In4Al2P5Sb in Pm, #6, uniaxially strained by -1.5% along [001]; PET-OMAD-S (machine-learned potential); energy relative to the unstrained cell 1.744 meV/atom; uniaxial stress, positive in tension -1.487 GPa
Ge5Si9 in Cm, #8; PET-MAD-S 1.6 (machine-learned potential); bulk modulus 81 GPa
InFeO3 in Pm-3m, #221; DFT-PBEsol; density of states within about 0.2 eV of the Fermi level 0.440 states/eV per atom; spin polarisation near the Fermi level -51.25 %; largest spin moment on one atom 2.343 μB
LiCuS in F-43m, at 12 GPa; DFT-HSE06; calculated smallest direct gap 2.855 eV
CuCrSnS4 in Imma, #74, applied [100]–[001] shear of +3%; PET-OMat-S (machine-learned potential); energy relative to the unstrained cell 2.631 meV/atom; shear stress 1.407 GPa
dyscrasite (Ag3Sb) in Pmm2, #25, applied [001]–[010] shear of +4.5%; DFT-PBE; density of states within about 0.2 eV of the Fermi level 0.294 states/eV per atom; mean Fermi velocity 9.356 10⁵ m/s; energy relative to the unstrained cell 2.944 meV/atom; shear stress 1.023 GPa
PbHgSeTe in R3m, #160; PET-MAD-S 1.6 (machine-learned potential) (remark: without LO-TO splitting); highest zone-center phonon frequency 123 cm⁻¹
W2Mo2S3Se5 in Pm, #6; PBE+D3(BJ); volume 18.9 Å³ per atom
Ga4Sb3Bi in P-43m, #215; DFT-PBEsol; calculated band gap 0.00 eV
La4S5O in Cm, #8, (001) in-plane biaxial strain of -1.2%; DFT-PBE; volume 25.6 Å³ per atom
GeSi3 in R3m, #160, +2.4% [0001] uniaxial strain, lateral dimensions fixed; Tersoff (force field); energy relative to the unstrained cell 6.634 meV/atom; uniaxial stress, positive in tension 4.213 GPa
ScBi2FeO6 in R3, #146; MACE-MPA-0 (machine-learned potential); volume 13.7 Å³ per atom
Zr2Mo2Se3Te5 in P3m1, #156, constrained to the W2Mo2Se3Te5 lattice; rev-vdW-DF2; calculated band gap 0.00 eV
SrHfCu10 in P6/mmm; DFT (LDA) (remark: without LO-TO splitting); highest zone-center phonon frequency 359 cm⁻¹
InGaO3 in R32, #155, (0001) in-plane biaxial strain of +1%; DFT-PBEsol (remark: doubtful); hole mass (harmonic mean over directions) 2.012 m_e
Cu2TeSe in P-6m2, #187; DFT-PBE; density of states within about 0.2 eV of the Fermi level 0.568 states/eV per atom; mean Fermi velocity 6.180 10⁵ m/s
In2ScAlAs4 in P3m1, #156; PET-OMat-S (machine-learned potential); elastic constant C44 14.05 GPa
Be3CoO4 in Amm2, #38; MACE-MPA-0 (machine-learned potential) (remark: not the ground state); bulk modulus 158 GPa
PdIn2 in R3m, #160; SevenNet-0 (machine-learned potential); lowest optical phonon at the zone centre (negative if imaginary) 70.03 cm⁻¹
NbN in Fm-3m; DFT-r2SCAN; volume 10.7 Å³ per atom [observed: volume 10.57 Å³/atom (diffraction)]
TiHfSiGe in Pmmm; PET-OMAD-S (machine-learned potential); formation energy -0.53 eV per atom
VReS3Se in P3m1, #156; PBE+D3(BJ); formation energy -0.64 eV per atom
Cs3Gd2Br9 in R-3c, #167; PBE+U; net magnetic moment 1.00 μB per atom
CdZnO2 in P-4m2; DFT (LDA) (remark: doubtful: the gap is so narrow that the bands may be crossed or inverted); calculated smallest direct gap 0.055 eV
TaWSe4 in C2/m, #12, +3% biaxial (100) strain at constant perpendicular cell length; optB88-vdW (remark: doubtful); density of states within about 0.4 eV of the Fermi level 0.459 states/eV per atom
InAu2Sb3 in P3m1, #156, at 1.5 GPa; DFT-PBE; calculated band gap 0.00 eV
α-cristobalite GeO2 in P41212, +2% biaxial strain in the (001) plane; HSEsol; calculated smallest direct gap 4.843 eV [observed: unstrained GeO2 (rutile, P42/mnm): band gap 4.6 eV (single crystal, spectroscopic ellipsometry)]
Ba2TiPbO6 in P4/mmm, #123, at 5 GPa; DFT-PBE; volume 14.1 Å³ per atom
CdMnSe2 in Cm, #8, uniaxially strained by +2.25% along [001]; DFT (LDA) (remark: doubtful); hole mass (harmonic mean over directions) 0.357 m_e
C in Fd-3m, -0.5% uniaxial strain along [110]; DFT-r2SCAN; density 3.551 g/cm³; mean distance to the nearest neighbour 1.537 Å; shortest distance from C to its first shell of neighbours 1.537 Å; longest distance from C to its first shell of neighbours 1.542 Å; mean transverse strain 0.030 % [observed: unstrained C (diamond, Fd-3m): density 3.52 g/cm³ (CVD)]
IrIn2 in Fddd; DFT-PBE; lattice constant a 5.409 Å; lattice constant b 9.958 Å; lattice constant c 18.29 Å; density 11.38 g/cm³; mean distance to the nearest neighbour 2.764 Å; shortest distance from Ir to its first shell of neighbours 2.731 Å
HfCl4 in C2/c, #15; PBE+D3(BJ); static dielectric constant 5.7